Computed values

| Formula | Space group | Method | Mean atomic volume [Å^3/atom] | measured |
|---|---|---|---|---|
| CNb2SSe | P321, No. 150 | r2SCAN+rVV10 | 17.2 | - |
| orthorhombic inverse perovskite OSiSr3 | - | r2SCAN meta-GGA | 25.6 | volume 25.54 Å³/atom (diffraction) |
| CaSnSr | Pnma, No. 62 | r2SCAN+rVV10 | 34.5 | volume 35.12 Å³/atom (diffraction) |
| Ga3GeNi3Zn | R-3m, No. 166 | OFR2 | 13.9 | - |
| potassium tetraperoxotantalate(V) (K3Ta(O2)4) | I-42m, No. 121 | PBE0 | 15.6 | - |
| As4P2Pd3 | Pca2_1, No. 29 | r2SCAN meta-GGA | 18.0 | - |
| CsRbNi9In11 | R3m | r2SCAN+rVV10 | 21.0 | - |
| HfSi8N12 | P21/m | r2SCAN meta-GGA | 11.0 | - |
| Re8Al9Ge7 | P4mm | r2SCAN meta-GGA | 14.3 | - |
| Bi2C3Nb4 | P-3m1, No. 164 | r2SCAN meta-GGA | 16.7 | - |
| Ge4Pd9Rb3Si2 | Cmcm, No. 63 | r2SCAN meta-GGA | 19.1 | - |
| LiO6SbSnZn | R3, No. 146 | r2SCAN+rVV10 | 11.1 | - |
| IrPtB | Pnma | r2SCAN+rVV10 | 12.1 | - |
| CsNb2O4 | Pmmn | r2SCAN meta-GGA | 16.1 | - |
| Hg2Ru6Ta11 | P4/nmm, No. 129 | GGA-PBEsol | 16.8 | - |
| ZrGe7O16 | C2 | HSE06 hybrid DFT | 17.1 | - |